Simulation summary

| Crystal | Space group | Functional | Remark | Cell volume per atom [Å3/atom] | experiment |
|---|---|---|---|---|---|
| cubic KZnF3 | - | HSEsol | - | 13.0 | volume 13.29 Å³/atom (diffraction) |
| monoclinic GdCd4O(BO3)3 | Cm | rVV10 | - | 12.4 | volume 12.04 Å³/atom (293 K, diffraction) |
| hexagonal Ba4Ge3S9Cl2 | P63 | vdW-DF-cx | - | 27.3 | volume 27.96 Å³/atom (293 K, diffraction) |
| B2 IrAl | Pm-3m | r²SCANh | - | 13.3 | - |
| Cs3Bi2Br9 perovskite | - | r²SCAN-L | - | 39.2 | volume 38.79 Å³/atom (diffraction) |
| cubic LuIr2 | Fd-3m | DFT (r2SCAN) | - | 17.4 | volume 17.30 Å³/atom (diffraction) |
| bertrandite (Be4Si2O7(OH)2) | - | revPBE+D3 | - | 8.7 | volume 8.94 Å³/atom (diffraction) |
| spinel CdSc2S4 | - | DFT (PBEsol) | - | 21.7 | - |
| cubic CeRh3 | Pm-3m | B3LYP | - | 17.0 | volume 16.28 Å³/atom (diffraction) |
| tetragonal Bi2O2Se | I4/mmm | HSEsol | - | 17.9 | volume 18.49 Å³/atom (diffraction) |
| cubanite (CuFe2S3) | - | r²SCAN, at 300 K with vibrations | - | 18.6 | volume 18.68 Å³/atom (diffraction) |
| orthorhombic BaNiF4 | Cmc21 | HSEsol | - | 14.2 | volume 14.59 Å³/atom (296 K, diffraction) |
| orthorhombic Rb2CuVS4 | Fddd | DFT (PBEsol) | - | 25.8 | volume 26.55 Å³/atom (293 K, diffraction) |
| rhombohedral WCl6 | R-3 | RPBE | it relaxed far from the starting structure | 44.8 | volume 25.50 Å³/atom (diffraction) |
| Ni3Sn-type LaAl3 | - | BLYP | - | 23.6 | - |
| L12 ZrRh3 | Pm-3m | B3LYP | - | 15.6 | volume 15.06 Å³/atom (diffraction) |